Calculated properties

GGA-PBE gives Co2NiSn2S2 (C2/m) a magnetization M of 0.10 μB per atom.
PBE+D3(BJ) predicts that a freestanding sheet of 2H-TaS2 (P63/mmc) (layer count 1) has an E_vac − EF of 5.88 eV. In the lab, TaS2 (P63/mmc) shows a work function of 5.6 eV.
GGA-PBE predicts that Zn15PS14 (Cm) has a lattice constant a of 6.657 angstrom, a lattice parameter b of 11.53 angstrom and a c-axis length of 15.94 angstrom.
SCAN predicts that the (001) surface of rock-salt NaF (Fm-3m) (11.6 Å film) has an electron affinity (EA) of 0.65 eV.